| formula | space group | system | functional | remark | result | observed |
|---|---|---|---|---|---|---|
| Co4AgNb | F-43m | at the lattice parameters of NbAgCu4 | HSEsol | doubtful | lowest zone-centre optic mode frequency (negative when imaginary) -303.2 cm⁻¹ | - |
| Zn3Mg3S2Se4 | Cm | under uniaxial strain of -1% in the [010] direction | GGA-PBEsol | - | E(ε) − E(0) 0.449 meV/atom; stress along the uniaxial loading direction (positive for tension) -0.627 GPa | - |
| Mo3Ti3C4N2 | P4mm | - | SG4 | - | average DOS within approximately ±0.4 eV of the Fermi level 0.468 states/eV per atom | - |
| Sn2Cu2InAg3 | Amm2 | - | LDA | - | cell volume per atom 17.4 A^3/atom | - |
| GaO (gallium(II) oxide) | Immm | pressurized to 2 GPa | evGW0@r2SCAN | - | calculated direct gap E_g,dir 3.936 eV | - |
| In2GaSbTe6 | Pm | - | r2SCAN+rVV10 | - | lowest zone-centre optic mode frequency (negative when imaginary) -37.03 cm⁻¹ | - |
| BeCd3S2Se2 | R3m | - | PET-OMat-S (machine-learned potential) | - | Voigt–Reuss–Hill shear modulus 18.11 GPa; aggregate Young's modulus Y (VRH) 48.73 GPa; c11 74.12 GPa; c12 38.31 GPa; c13 37.06 GPa; c33 106.0 GPa | - |
| CsRbBr2 | R-3m | at 3 GPa | r²SCAN | - | static dielectric constant 4.2 | - |
| Zn3CoMg2 | R-3m | - | GGA-PBEsol | - | cell volume per atom 14.7 A^3/atom | - |
| PtCa4 | Pm-3m | - | r²SCAN | - | average DOS within approximately ±0.4 eV of the Fermi level 0.628 states/eV per atom; maximum phonon frequency at Γ (simulation cell) 255.5 cm⁻¹ | - |
| BiBa4Cl5 | Immm | - | MACE-MPA-0 (machine-learned potential) | - | compression modulus 23 GPa | - |
| WZr3Si2 | Fmm2 | - | HSE06 | - | Debye temperature from elastic wave velocities 484.9 K | - |
| PdNi2Ti3Ge3 | Amm2 | - | LDA | - | average DOS within approximately ±0.4 eV of the Fermi level 0.684 states/eV per atom; mixing enthalpy with respect to P-62m TiPdGe and P-62m TiNiGe 3.151 meV/atom | - |
| Pt5Pd | C2/m | - | r2SCAN+SOC | - | average DOS within approximately ±0.2 eV of the Fermi level 1.615 states/eV per atom | - |
| Al4Rh2Ir | Cmmm | - | PET-OMat-S (machine-learned potential) | - | Voigt–Reuss–Hill shear modulus 80.58 GPa; aggregate Young's modulus Y (VRH) 207.6 GPa; Poisson's ratio (Voigt–Reuss–Hill average) 0.288; polycrystalline longitudinal elastic wave velocity v_l 5.829 km s⁻¹; transverse sound velocity v_t of the polycrystalline aggregate 3.179 km s⁻¹; Debye temperature from elastic wave velocities 427.6 K | - |
| AuNb | Cmme | - | MACE-MPA-0 (machine-learned potential) | - | compression modulus 156 GPa | - |
| Pt3NiCo2Fe2 | Fmmm | - | GGA-PBEsol | - | ρ 14.36 g/cm3; mean nearest-neighbor separation 2.609 Å; lattice parameter along the a axis 7.362 Å; unit-cell edge length b 7.399 Å; unit-cell parameter c 7.419 Å; average nearest-neighbor distance around Ni (CN = 12) 2.614 Å | - |
| AgRhHf4 | P4/mmm | - | r²SCAN | - | ρ 13.08 g/cm3; mean nearest-neighbor separation 2.910 Å; lattice parameter along the a axis 3.233 Å; unit-cell parameter c 11.23 Å; average Ag-site bond length (12 nearest neighbors) 3.076 Å | - |
| Si3Ge2Sn | I-4m2 | -1.2% uniaxial strain along [001] | r²SCAN | - | E(ε) − E(0) 1.119 meV/atom; stress along the uniaxial loading direction (positive for tension) -1.239 GPa | - |
| Zr2HfS6 | C2/m | - | r2SCAN+D3(BJ)-ATM | - | reciprocal of the direction-averaged inverse hole effective mass 0.696 m0 | - |
| tetradymite-type Bi2Te2Se | R-3m | +1.5% uniaxial strain along [1-100] | GFN1-xTB (tight binding) | - | lowest zone-centre optic mode frequency (negative when imaginary) 41.63 cm⁻¹ | - |
| TiMnRhSn | F-43m | - | HSE12 | - | calculated VBM–CBM gap 1.03 eV | - |
| ordered GaSe0.5S0.5 | P3m1 | under uniaxial strain of +1% in the [1-100] direction | HSE06+D3(BJ) | - | calculated direct gap E_g,dir 2.103 eV; E(ε) − E(0) 0.725 meV/atom; stress along the uniaxial loading direction (positive for tension) 1.046 GPa | - |
| Ge2SeS2 | Cc | - | revPBE0 | - | calculated direct gap E_g,dir 3.361 eV | - |
| ordered Ga0.2Al0.8Sb | R3m | - | GGA-PBEsol | without LO-TO splitting | highest phonon wavenumber at q = 0 (without LO–TO splitting) 325 cm⁻¹ | - |
| Zr3In | I4/mmm | - | MS-B86bl | - | cell volume per atom 22.4 A^3/atom | Zr3In (Pm-3m): volume 22.18 Å³/atom (diffraction) |
| PbMn3 | Pm-3m | - | GGA-PBEsol | not the ground state | average DOS within approximately ±0.2 eV of the Fermi level 1.332 states/eV per atom; average v_F 1.524 10⁵ m/s; spin polarisation near the Fermi level -48.90 %; Voigt–Reuss–Hill shear modulus 44.99 GPa; aggregate Young's modulus Y (VRH) 119.2 GPa; c11 130.3 GPa | - |
| ThCs2IBr5 | Cm | - | HSE06+BSE | doubtful | binding energy E_b of the lowest-energy direct exciton 1.505 eV; lowest bright exciton energy 3.562 eV; real part of the complex refractive index at 589 nm with excitonic effects 2.006 | - |
| foordite (tin niobate) | - | -1.5% (001) biaxial strain | DD-PBE0 | - | calculated direct gap E_g,dir 2.726 eV | - |
| AlGa3N3Sb | Cm | - | r²SCAN | without LO-TO splitting | highest phonon wavenumber at q = 0 (without LO–TO splitting) 604 cm⁻¹ | - |
| Ag3O | P-31m | - | GGA-PBEsol | - | cell volume per atom 14.8 A^3/atom | volume 15.16 Å³/atom (diffraction) |
| ordered SnSe0.25Te0.75 | Pmmm | - | HSE06 | - | formation energy -0.29 eV atom⁻¹ | - |